First-principles data

VASP (PBEsol, Makov-Payne) run on Sn in Al18Ga30N48 at +2% strain finished: (+/−) level depth = -0.674 eV, effective Hubbard U of the defect = 1.43 eV
r²SCAN+rVV10 run on monoclinic NiS₂ (No. 15) finished: calculated E_gap = 0.00 eV; vs experimental value: NiS2 (cubic pyrite, Pa-3): band gap = 0.3 eV (300 K, optical studies)
HSE06+D3 run on trigonal CdAl₂PoTe₃ (No. 156) finished: calculated min. direct gap = 0.56 eV, density ρ = 5.86 g/cm3, E_hull (compound itself excluded from the hull) = 113 meV/atom
hybrid DFT (HSE06) run on monoclinic TlBiF₈ (No. 4) finished: calculated E_gap = 3.32 eV
DFT (r2SCAN) run on CsAgSc2S4 (R3m) finished: ΔE_f = -1.69 eV atom⁻¹
r²SCAN with spin-orbit coupling run on LiSb3O8 (Cmmm) finished: VBM spin splitting (r2SCAN) = 0.000 meV, r2SCAN-calculated Rashba SOC parameter α of the VB edge = 0.00 eV Å, CB-edge spin splitting Δ_c from r2SCAN = 0.000 meV, r²SCAN conduction-band-edge Rashba constant = 0.00 eV Å, ΔE_valley (VBM, r2SCAN) = 0.000 meV
DFT (r2SCAN) run on monoclinic Na₄BaO₃ (No. 12) finished: density ρ = 3.60 g/cm3, cohesive energy per atom = 3.52 eV atom⁻¹
DFT (r2SCAN) run on NaTlBeF4 (I-4) finished: volume per atom = 16.4 Å^3/atom
HSE06 defect energies with mass action run on WS2, doped with 10^20.5 cm⁻³ Nb, grown at 1100 °C with anion share 0.88 finished: log₁₀ of the hole density in cm⁻³ = 20.50, common logarithm of the solubility per cubic centimeter = 20.70, dopant chemical potential relative to saturation = -0.146 eV
RPBE run on cubic ThUGa₆(1 1 1) (No. 225) finished: H adsorption energy (RPBE) = -0.09 eV
DD-r²SCANH with spin-orbit coupling run on rhombohedral Si₅O(AsO₄)₆ (No. 148) finished: calculated E_gap = 8.26 eV
DFT (r2SCAN) run on rhombohedral MgMnAu₅Zn₃ (No. 160) finished: highest magnetic moment on any atom = 4.18 Bohr magnetons, spontaneous magnetization = 0.32 T, Fermi-level spin polarization magnitude = 12 %, min(E_non-FM) − E_FM = 23 meV per magnetic atom
Our DFT code (LDA) run on +0.1%-strained heterostructure on GaN with the barrier sequence (AlN)_9(InN)_1, a top contact of NbN and In incorporated in channel plane 5 (remark: planes in order from the GaN) finished: sheet carrier density n_s = 20.8 10¹²/cm², smallest buckling of any nitride plane = 0.55 Å, depth of the 2DEG = 9.48 Å, subband energy separation = 0.860 eV
VASP (r²SCAN) with the Fermi model run on 12-nm-thick silicon film containing 2×10²⁰ phosphorus atoms/cm³ on a wafer with 1×10¹⁷ boron atoms/cm³ after heat treatment at 950 °C for 0.7 seconds finished: amount of drive-in = 4.74 nm, R_s = 658 Ω/sq, junction abruptness = 0.477 nm/decade, active surface doping concentration = 11.9 10¹⁹ cm⁻³
DFT (r2SCAN) run on K2Pd3As (P63/mmc) finished: volume per atom = 20.3 Å^3/atom
effective-mass theory with HSE06 parameters and dopant level run on Mg-doped GaP (1×10¹⁴ cm⁻³) under +0.6% strain finished: dopant ionization energy = 43.5 meV
r²SCAN+rVV10 run on Ra3In2O5I2 (I4/mmm) finished: total magnetic moment per atom = 0.00 Bohr magnetons per atom
DFT (r2SCAN) run on tetragonal KRh₂Ge₂(0 0 1) (No. 139) finished: vacuum work function = 1.54 eV
hybrid DFT (HSE06) run on threefold-coordinated F in 2.1 nm HfO₂ on 1.6 nm SiO₂ with a +0.25 V dipole finished: binding energy E_b = 0.000 eV
DFT (r2SCAN) run on Rb3NaW2O8 (P-3m1) finished: ΔE_f = -2.36 eV atom⁻¹
HSE (33% exact exchange) run on cubic-phase GaN containing 10^17 Mg atoms/cm³ after growth at 1250 °C with anion share 1 finished: acceptor ionization energy = 0.351 eV
DFT (r2SCAN) run on cubic LaAcMg₄ (No. 216) finished: density ρ = 4.36 g/cm3, E_hull (compound itself excluded from the hull) = 1 meV/atom, cohesive energy per atom = 2.53 eV atom⁻¹, total DOS at the Fermi energy = 0.75 per eV per atom
DFT (r2SCAN) run on tetragonal SrPt₂Sb₂(1 1 0) (No. 129) finished: vacuum work function = 3.85 eV
r²SCAN+rVV10 run on rhombohedral CsPd₃Bi₂ (No. 166) finished: density ρ = 8.61 g/cm3, E_hull (compound itself excluded from the hull) = 67 meV/atom, cohesive energy per atom = 3.51 eV atom⁻¹, total DOS at the Fermi energy = 0.57 per eV per atom
r²SCAN+rVV10 run on rhombohedral ThB₂C(01-12) (No. 166) finished: γ_surf = 1.95 J/m2
hybrid DFT (HSE06) run on AgZn2InTe4 (I-42m) finished: calculated min. direct gap = 1.47 eV
DFT (r2SCAN) run on BaAuBi (F-43m) finished: volume per atom = 33.7 Å^3/atom; vs experimental value: BaAuBi (P63/mmc): volume = 31.84 Å³/atom (diffraction)
DFT (r2SCAN) run on fluorite-type ScH₂ (No. 225) finished: volume per atom = 9.0 Å^3/atom; vs experimental value: volume = 9.12 Å³/atom (diffraction)
r²SCAN+rVV10 run on monoclinic Rh₃Si₂Te₄ (No. 14) finished: volume per atom = 20.7 Å^3/atom
the study of a defect (r²SCAN+rVV10, against HSE06's band edges, with one trapped carrier's self-interaction removed) run on monoclinic CuNbCl₆ (No. 8), interstitial H (Hᵢ) finished: ΔH_f of the defect at E_F = E_VBM + E_g/2 in its most favorable growth limit = 0.50 eV
r²SCAN+rVV10 run on tetragonal Hf₂Sb₃Te (No. 129) finished: ΔE_f = -0.50 eV atom⁻¹
Our DFT code (PBEsol) run on Si: silicon with 1 B added and 2 Si removed, structure 189a96 finished: E_rel (start = 0) = -2.93 eV